{"compound": "cubic vanadium nitride", "method": "DFT-PBEsol", "spin moment of V [μB]": 0.00}
{"compound": "V4O7", "space_group": "P-1", "method": "optB88-vdW", "spin moment of V [μB]": 1.25}
{"compound": "cubic GaV4Se8", "method": "r2SCAN+rVV10", "spin moment of V [μB]": 1.27}
{"compound": "MoPt2-type VPt2", "space_group": "Immm", "method": "r2SCAN0", "spin moment of V [μB]": 1.83}
{"compound": "GaV4S8", "space_group": "F-43m", "method": "PBE+U", "spin moment of V [μB]": 1.69, "expt.": "GaV4S8 (R3m): ordered moment 0.3 μB (for V, the larger of two sites' moments, at 1.5 K, by neutron diffraction, on a powder)"}